rhombohedral Pb₂Ni₃S₂ in R3̄m, rhombohedral, ε_biax = -2% in the (0001) plane
functional: r2SCAN
unit cell dimension a: 5.519 Å
unit-cell edge length c: 13.89 Å
volumetric mass density: 8.898 g/cm3
mean distance to the closest neighbouring atom: 2.346 Å
shortest bond length from S to its first coordination sphere: 2.171 Å
distance from S to its farthest first-shell neighbor: 2.171 Å
measured: unstrained Pb2Ni3S2 (shandite, R-3m): a = 5.565, c = 13.631 Å; unstrained Pb2Ni3S2 (shandite, R-3m): density = 8.72 g/cm³

TiSiC2 in R3m, -1% biaxial strain in the (0001) plane
functional: PBEsol
out-of-plane strain ε⊥ for the (0001) orientation: 0.541 %

Eu2Cd2As3 in C2/m
functional: PBE+U
volume: 26 Å³ per atom
measured: volume = 25.76 Å³/atom (300 K, diffraction)

InCu7O4 in C2/m, -1% biaxial strain in the (001) plane
functional: MACE-MPA-0 (machine-learned potential)
lowest zone-center optical phonon frequency (negative if imaginary): 36.34 cm^-1